First-principles data

PdNiP [P6̄2m, #189] was studied in optB88-vdW, where its density of states within about 0.2 eV of the Fermi level equals 0.647 states/eV per atom.

Sr₂MgLi [P4mm, #99] was studied in rVV10, where its density of states within about 0.2 eV of the Fermi level equals 0.614 states/eV per atom and its mean Fermi velocity equals 3.807 10⁵ m/s.

HfTiCu [I4mm, #107] was studied in r2SCAN+SOC, where its density of states within about 0.2 eV of the Fermi level equals 0.510 states/eV per atom and its mean Fermi velocity equals 3.393 10⁵ m/s.

HfGaZn [Imma, #74] was studied in HISS, where its density of states within about 0.2 eV of the Fermi level equals 0.400 states/eV per atom.

Au₃B₂ [R3̄c, #167] (on the lattice of Pt3B2) was studied in HISS+SOC, where its density of states within about 0.2 eV of the Fermi level equals 0.251 states/eV per atom.

Within DFT (r2SCAN), WPt [Pmma] is found to have a density of states within about 0.2 eV of the Fermi level of 0.586 states/eV per atom, a mean Fermi velocity of 4.275 10⁵ m/s, a Drude plasma energy (mean over directions) of 5.215 eV and a resistivity times mean free path, ρλ (mean over directions) of 10.43 10⁻¹⁶ Ω m².

Ti₄AuInC₂ [P6̄m2, #187] was studied in AM05 (remark: doubtful: the average over energy may be far from the value at the Fermi level itself, and can even change the other way), where its density of states within about 0.2 eV of the Fermi level equals 0.678 states/eV per atom.

Within DFT (PBEsol), TiIrSi2 [Pmc21] is found to have a density of states within about 0.2 eV of the Fermi level of 0.610 states/eV per atom, a shear modulus (Hill average) of 67.77 GPa, a Young's modulus (Hill average) of 181.5 GPa, a Poisson's ratio (Hill average) of 0.339, a longitudinal speed of sound in a polycrystal of 5.613 km/s and a transverse speed of sound in a polycrystal of 2.769 km/s.

Within hybrid DFT (HSE06), TiMo5Ir2 [P-4m2] is found to have a density of states within about 0.2 eV of the Fermi level of 0.632 states/eV per atom.

Within rVV10, CaCu2Sn2 [C2/m] is found to have a density of states within about 0.2 eV of the Fermi level of 0.392 states/eV per atom.

Within optB88-vdW, ZrTa₃Ga₂ [Fmm2, #42] is found to have a density of states within about 0.2 eV of the Fermi level of 0.506 states/eV per atom.

Within TM, MgZrRuAg [P4mm] (on the lattice of MgZrRuRh) is found to have a density of states within about 0.2 eV of the Fermi level of 0.580 states/eV per atom and a mean Fermi velocity of 3.704 10⁵ m/s.

IrSnSe₄ [C2/m, #12] was studied in r2SCAN+D3(BJ), where its density of states within about 0.2 eV of the Fermi level equals 0.625 states/eV per atom.

Within HSEsol, CdPd5As [P4/mmm] is found to have a density of states within about 0.2 eV of the Fermi level of 0.247 states/eV per atom.

SrCuP [P6₃/mmc, #194] (on the lattice of BaCuP) was studied in rSCAN, where its density of states within about 0.2 eV of the Fermi level equals 0.123 states/eV per atom.

Within DFT (LDA), NbZrW [Imma, #74] is found to have a density of states within about 0.2 eV of the Fermi level of 0.799 states/eV per atom.

Within hybrid DFT (HSE06), CoCuAl₄ [R3̄m, #166] (on the lattice of PtCuAl4) is found to have a density of states within about 0.2 eV of the Fermi level of 0.411 states/eV per atom.

MoNi [P4/mmm, #123] (on the lattice of MoIr) was studied in r2SCAN+SOC (remark: doubtful: the cells may be in different spin or electronic states, so their differences needn't come from the stated change), where its density of states within about 0.2 eV of the Fermi level equals 0.917 states/eV per atom.

Ti₂CCl₂ MXene was studied in r2SCAN+SOC, where its density of states within about 0.2 eV of the Fermi level equals 0.317 states/eV per atom.

β-ErH2 [Fm-3m] (-1% biaxial strain in the (110) plane) was studied in DFT (r2SCAN), where its density of states within about 0.2 eV of the Fermi level equals 0.696 states/eV per atom, its mean Fermi velocity equals 1.961 10⁵ m/s, its spin polarisation near the Fermi level equals -69.44 %, its largest spin moment on one atom equals 2.800 μB, its energy relative to the unstrained cell equals -201.0 meV/atom and its mean in-plane stress, positive in tension equals -1.202 GPa. Experimentally, unstrained ErH2 (Fm-3m) has an ordered moment of 2.75 μB (powder, for Er, 166Er Mössbauer hyperfine field).

W2Ru3Ir3 [P-6m2] was studied in SOGGA, where its density of states within about 0.2 eV of the Fermi level equals 0.500 states/eV per atom.

Within HSE03, NiCu₄ [I4/m, #87] (+1.2% biaxial strain in the (001) plane) is found to have a density of states within about 0.2 eV of the Fermi level of 0.310 states/eV per atom, an energy relative to the unstrained cell of 1.511 meV/atom and a mean in-plane stress, positive in tension of 1.742 GPa.

Within r2SCAN+SOC, Sr₂PdPtCd₆ [Amm2, #38] (remark: doubtful) is found to have a density of states within about 0.2 eV of the Fermi level of 0.467 states/eV per atom.

V₄NiPd [Cmmm, #65] (-1.5% biaxial strain in the (001) plane) was studied in hybrid DFT (HSE06), where its density of states within about 0.2 eV of the Fermi level equals 0.686 states/eV per atom, its energy relative to the unstrained cell equals 3.612 meV/atom and its mean in-plane stress, positive in tension equals -2.348 GPa.

Within DFT (r2SCAN), ordered RhCd₀.₅Zn₁.₅ [Cmmm, #65] is found to have a density of states within about 0.2 eV of the Fermi level of 0.317 states/eV per atom.

V6RhSi [Pm-3] was studied in vdW-DF3-opt1, where its density of states within about 0.2 eV of the Fermi level equals 1.249 states/eV per atom.

Within DFT (PBEsol), AgPtPd₂ [P4/mmm, #123] (on the lattice of MgPtPd2) (remark: doubtful) is found to have a density of states within about 0.2 eV of the Fermi level of 1.038 states/eV per atom and a mean Fermi velocity of 3.308 10⁵ m/s.

BaRu [P6₃/mmc, #194] was studied in hybrid DFT (HSE06), where its density of states within about 0.2 eV of the Fermi level equals 0.886 states/eV per atom and its mean Fermi velocity equals 5.157 10⁵ m/s.

Ti₃Zn₂Ga [P3̄m1, #164] was studied in AM05, where its density of states within about 0.2 eV of the Fermi level equals 0.928 states/eV per atom.

NbMoN [P4/nmm] was studied in DFT (r2SCAN), where its density of states within about 0.2 eV of the Fermi level equals 0.294 states/eV per atom.

In₄SnSb [P4mm, #99] was studied in OFR2, where its density of states within about 0.2 eV of the Fermi level equals 0.469 states/eV per atom.

Ti₃Pd₅ [P4/mmm, #123] was studied in N12, where its density of states within about 0.2 eV of the Fermi level equals 0.761 states/eV per atom.